Calculated properties

corundum-type Ti2O3 (space group R-3c) by PBE -> ΔEf -2.9 eV per atom [experiment: formation enthalpy -3.1 eV/atom (298 K)]
Cu4Sn4AsP3 (space group P-43m) by PBEsol (remark: doubtful: it includes the strain energy of another functional's geometry) -> ΔEf 0.3 eV per atom
Ce2S2Te (space group P-3m1, #164) by PBE -> maximum local spin moment 0.949 μB
Nb5TaC5 (space group Cm, #8) by PBE -> density of states within about 0.4 eV of the Fermi energy 0.349 states/eV per atom
GaInSSe, sheet, in-plane strain: -1%, biaxial by r²SCAN -> E_vac − E_VBM 6.3 eV
CeSb (space group Fm-3m) by TPSS (remark: doubtful: the cell isn't fully relaxed) -> density of states within about 0.2 eV of the Fermi energy 3.872 states/eV per atom, average band velocity magnitude at EF 0.581 10⁵ m/s, spin polarization P close to the Fermi level 92.62 %, maximum local spin moment 0.782 μB [experiment: ordered moment 2 μB (magnetically ordered phases, for Ce, quoted from earlier experiments)]
Al3Ta3N8 (space group P-6) by GLLB-SC -> computed smallest valence-to-conduction band gap at the same k-point 3.166 eV
WTi3Zr3N7 (space group Cm, #8) by MACE-MPA-0 (machine-learned potential) -> Voigt–Reuss–Hill shear modulus 99.10 GPa, polycrystalline Young's modulus (Hill) 261.5 GPa, VRH Poisson's ratio 0.319, longitudinal wave velocity of the polycrystalline aggregate 7.000 km s⁻¹, transverse sound velocity vt of the polycrystalline aggregate 3.607 km s⁻¹, Debye temperature from elastic wave velocities 542.5 K
ordered SnS1.5Se0.5, sheet, uniaxial Δa/a0 = +3%, with a the shortest lattice vector by r²SCAN -> computed band gap 1.4 eV
hexagonal-diamond germanium (space group P63/mmc, #194), (0001) biaxial strain, ε = +3.6% by Tersoff (force field) -> strain energy 31.20 meV atom⁻¹, ⟨σ∥⟩ (tension positive) 5.753 GPa
TiHfY2O7 (space group Cm, #8) by WC -> computed band gap 4.2 eV
Sc3Y2N5 (space group R-3m, #166), -1% strain applied along the [0001] axis by PBEsol -> atomic volume 12 A^3/atom
Co3Rh (space group P-6m2, #187) by PBE -> net magnetic moment μ 0.0 μB/atom
GeC (space group P63/mmc), started as NiAs type by PET-MAD-S 1.6 (machine-learned potential) (remark: doubtful: it includes the strain energy of another functional's geometry) -> energy relative to the P63/mmc phase 626.8 meV atom⁻¹
Sn5C3 (space group Pm, #6), under an applied pressure of 3 GPa by LDA -> density of states within about 0.2 eV of the Fermi energy 0.334 states/eV per atom
MgSiTe3, sheet by r²SCAN+SOC (remark: doubtful) -> work function 5.7 eV